DFT (LDA) gives RbCr2O6 in Fd-3m a volume of 12.3 Å³/atom.
DFT-PBEsol predicts that rhombohedral LaRh3 in R-3m, #166 (+2% uniaxial strain along [11-20]) has a volume of 17.7 Å³/atom. When unstrained LaRh3 (R-3m) is measured, the volume is 18.06 Å³/atom (diffraction).
DFT (LDA) predicts that orthorhombic PtNiSi2 in Pmn21, #31 (-2.4% biaxial strain in the (001) plane) (remark: doubtful) has an energy relative to the unstrained cell of 15.21 meV/atom.
GW (G0W0 from LDA) predicts that AlN has a calculated band gap of 6.04 eV. Experimentally, it has a band gap of 6.2 eV (adamantine, 300 K).
MACE-MPA-0 (machine-learned potential) gives rhombohedral ordered Sn0.5Ge0.5Se0.5Te0.5 in R3m, #160 (+3% uniaxial strain along [0001]) an energy relative to the unstrained cell of 1.230 meV/atom and a uniaxial stress, positive in tension of 0.472 GPa.
DFT-PBEsol predicts that cubic RuCuAl in F-43m, #216 has a volume of 14.7 Å³/atom.
DFT (LDA) gives orthorhombic Cu2CoSnSe4 in Fmm2, #42 (+3% uniaxial strain along [001]) a density of states within about 0.4 eV of the Fermi level of 0.550 states/eV per atom and a largest spin moment on one atom of 1.735 μB.
DFT-PBE gives CsCl-type TiRu (at 4.5 GPa) a density of states within about 0.2 eV of the Fermi level of 0.271 states/eV per atom, a mean Fermi velocity of 6.506 10⁵ m/s, a Drude plasma energy (mean over directions) of 4.861 eV and a resistivity times mean free path, ρλ (mean over directions) of 14.93 10⁻¹⁶ Ω m².